According to DFT-PBEsol, Nb2TaZr (space group Fm-3m) has an E_form of 0.07 eV atom⁻¹.
According to DFT-PBEsol, spinel CdIn2O4 (under biaxial strain of -1% in the (110) plane) (remark: without LO-TO splitting) has a highest optical phonon frequency at Γ of 590 cm^-1.
At the DFT-r2SCAN level, CaF8Pb3 (space group Pm-3m) (remark: doubtful) shows a harmonic average of the effective mass of holes over crystal directions of 2.458 m_0.
At the vdW-DF-C09 level, CuAuCdGeS3Te (space group P1) shows a conduction-band effective mass of 0.23 m_0.
At the OFR2 level, AuPtRuV (space group Pmmm) (remark: doubtful) shows a DOS near E_F (about ±0.2 eV) of 0.874 states/eV per atom, an average v_F of 3.072 10⁵ m/s, a spin polarisation of the electronic states near the Fermi level of 43.91 % and a largest on-site spin moment of 1.084 Bohr magnetons.
As measured, MgZnO2 (alloy, P63mc) has a band gap of 4.5 eV (film). At the r2SCANh level, MgZnO2 (space group P4/mmm) (+0.5% uniaxial strain along [110]) shows a theoretical minimum direct energy gap of 4.528 eV.
At the r2SCAN+SOC level, AuCsMgS2 (space group Cmme) shows a conduction-band effective mass of 0.44 m_0.
According to r2SCAN+D3(BJ), GaInTe2 (space group P3m1) (under biaxial strain of +2.4% in the (0001) plane) has a strain perpendicular to the (0001) plane of -1.712 %.
At the r2SCAN+SOC level, BaZnAlSi2 (space group I-4m2) shows a V/N of 20.9 Å^3/atom.
According to DFT-HSE06, GaPd3 (space group Pm-3m) has a frequency of the lowest Γ-point optical mode (negative values denote imaginary frequencies) of 103.4 cm^-1.
According to HSE12s, Mo2S5Te3Ti2 (space group P3m1) (uniaxially strained by +2.25% along [1-100]) has a theoretical band gap of 0.00 eV.
According to DFT-PBEsol, CaOTeZn (space group P6_3mc) has a theoretical band gap of 1.56 eV.
According to DFT-r2SCAN, Hg4STe3 (space group R3m) (remark: without LO-TO splitting) has a highest optical phonon frequency at Γ of 236 cm^-1.
At the HSE06+D3(BJ) level, AsBGaN (space group Amm2) (lattice parameters set to AlBNAs values) shows a theoretical band gap of 2.30 eV.
At the DFT-HSE06 level, CsRbK2I4 (space group P2/m) (remark: without LO-TO splitting) shows a highest optical phonon frequency at Γ of 106 cm^-1.
At the DFT-r2SCAN level, FeSi-type GaPd (lattice parameters set to PdAl values) shows an electron-phonon coupling constant λ of 0.252 and a mean free path l_e of conduction electrons at room temperature of 13.08 nm.